Calculated properties

NbSiGeC in No. 160 / DFT-PBE / atomic volume 17.1 A^3/atom
Li2FCl in P4/mmm / PBE+D3(BJ) / atomic volume 12.6 A^3/atom
CdCr₂S₄ thiospinel, treated as non-magnetic / DFT-PBE / atomic volume 18.3 A^3/atom; vs measured: CdCr2S4 (Fd-3m): volume = 19.05 Å³/atom (diffraction)
Nb₂MoO₆ in No. 136, uniaxially strained by -2.25% along [001] / DFT-PBEsol / atomic volume 11.3 A^3/atom
rutile TiO₂ in No. 136, biaxial ε_∥ = +2.4%, (001) plane / DFT-PBEsol / atomic volume 10.7 A^3/atom; vs measured: unstrained TiO2 (P42/mnm): volume = 10.40 Å³/atom (diffraction)
V₂HfSi in No. 225, uniaxially strained by +1% along [001] / DFT-PBEsol (remark: doubtful) / atomic volume 14.4 A^3/atom
PbSi₇C₈ in No. 156, external pressure of 8 GPa / GFN1-xTB (tight binding) / atomic volume 11.5 A^3/atom
Ta₂Mo₂S₅Se₃ in No. 6 / PBE+D3(BJ) / atomic volume 19.0 A^3/atom
CoPt in Pm-3m / DFT-r2SCAN / atomic volume 13.8 A^3/atom; vs measured: CoPt (P4/mmm): volume = 13.34 Å³/atom (diffraction)
zinc-blende SiGe, biaxial ε_∥ = +1.6%, (001) plane / PET-MAD-S 1.6 (machine-learned potential) / atomic volume 21.8 A^3/atom
CoCu in No. 221, external pressure of 10 GPa / DFT-PBEsol / atomic volume 10.4 A^3/atom
hcp Ag in P63/mmc, +1.5% biaxial strain in the (0001) plane / PET-OMat-S (machine-learned potential) / atomic volume 18.1 A^3/atom; vs measured: unstrained Ag (P63/mmc): volume = 17.81 Å³/atom (diffraction)